Within GGA-PBE, W2TeO9 (Cmmm) is found to have an average volume per atom of 15.1 Å3/atom. Within HSE06, In$_4$P$_2$AsSb (Amm2) (remark: doubtful: the step to a band edge, which was taken from another method's bands, may not hold here) is found to have a theoretical energy band gap of 0.00 eV. Mo$_3$WSeTe$_7$ (P3m1) (-0.75% biaxial strain in the (0001) plane) was studied in rVV10, where its average volume per atom equals 25.6 Å3/atom. In experiments on GaP (F-43m), the volume is 20.24 Å³/atom (diffraction). zinc-blende GaP (F-43m) was studied in GGA-PBEsol, where its average volume per atom equals 20.1 Å3/atom. Hf2TiC3 (I4/mmm) was studied in GGA-PBEsol, where its N(E) within ~0.2 eV of E$_F$ equals 0.138 states/eV per atom. Within r²SCAN+D3(BJ), Hf$_3$SSe$_5$ (R3) (+1% biaxial strain in the (0001) plane) is found to have a theoretical minimum vertical band gap of 1.613 eV. Mn$_3$S$_2$Se (I$\bar{4}$m2) (spins alternating (100) planes) was studied in GGA-PBEsol, where its largest on-site spin moment equals 3.898 μB and its energy difference ΔE with respect to the ferromagnetically initialised state equals -360.7 meV per Mn atom. TaSi$_3$C$_4$ (Cm) (+1.5% biaxial strain in the (100) plane) was studied in GGA-PBE, where its average volume per atom equals 11.0 Å3/atom. Within LDA, InNi$_2$Sb (P2$_1$) (remark: doubtful: it includes the strain energy of another functional's geometry) is found to have a formation enthalpy of -0.03 eV/atom. Mg4MnO5 (R-3m) (-1.6% uniaxial strain along [0001]) was studied in PBEsol+U, where its largest on-site spin moment equals 4.635 μB. MgCdTe2 (P4/mmm) (-0.5% uniaxial strain along [001]) was studied in LDA, where its N(E) within ~0.2 eV of E$_F$ equals 0.277 states/eV per atom, its mean carrier speed at the Fermi energy equals 4.702 10⁵ m/s, its strain energy equals 0.156 meV per atom and its applied uniaxial stress (σ > 0 for tension) equals -0.434 GPa. GaIn$_2$Cu$_3$O$_6$ (P$\bar{3}$m1) was studied in HSEsol, where its theoretical minimum vertical band gap equals 2.747 eV. TaVN2 (Amm2) (-0.8% biaxial strain in the (001) plane) was studied in r²SCAN, where its average volume per atom equals 9.7 Å3/atom. Within GGA-PBE, Pb$_3$NaCs$_2$I$_9$ (P$\bar{3}$m1) is found to have a formation enthalpy of -1.03 eV/atom. Within HSE06@PBE, GeC$_5$Si$_2$ (Cm) (-2% uniaxial strain along [100]) is found to have a theoretical energy band gap of 2.04 eV. Ge$_3$Si (P3m1) was studied in r²SCAN+D3(BJ), where its formation enthalpy equals 0.02 eV/atom. SnSiO4 (C2) was studied in r²SCAN (remark: doubtful: it includes the strain energy of another functional's geometry), where its formation enthalpy equals -2.23 eV/atom. InAuPd$_2$ (Fm$\bar{3}$m) (at 10 GPa) was studied in GGA-PBE, where its N(E) within ~0.2 eV of E$_F$ equals 0.350 states/eV per atom and its mean carrier speed at the Fermi energy equals 9.616 10⁵ m/s. Within GGA-PBEsol, Ga$_5$BAs$_6$ (P3m1) (+1.5% biaxial strain in the (10-10) plane) (remark: doubtful) is found to have a strain energy of 4.315 meV per atom. When NbScO4 (P2/c) is measured, the optical gap is 4.8 eV (from a fit with excitons, not a Tauc plot, at room temperature, by diffuse reflectance, on a powder). Within HSE06, NbScO$_4$ (Cmmm) is found to have a theoretical energy band gap of 3.48 eV. When unstrained AlSb (zincblende, F-43m) is measured, the electron mass is 0.39 m_e. zinc blende AlSb (on the lattice of GaSb) was studied in revPBE+D3(BJ) (remark: doubtful), where its m$_e$* equals 0.17 m0. Measurements on TiRuSi (Ima2) find a volume of 14.16 Å³/atom (diffraction). Within GGA-PBE, TiRuSi (Pnma) is found to have an average volume per atom of 14.6 Å3/atom. Within GGA-PBEsol, Cd$_2$CaSb$_2$ (P$\bar{3}$m1) is found to have a softest optical mode frequency at q = 0 (negative if unstable) of 43.58 cm⁻¹. CrS2 (Fd-3m) (+1.5% biaxial strain in the (001) plane) was studied in GGA-PBEsol, where its N(E) within ~0.4 eV of E$_F$ equals 0.680 states/eV per atom, its electron spin polarization in an energy window around E$_F$ equals 77.74 %, its largest on-site spin moment equals 2.245 μB, its strain energy equals 1.781 meV per atom and its direction-averaged in-plane stress σ$_{ip}$ (positive for tension) equals 1.135 GPa.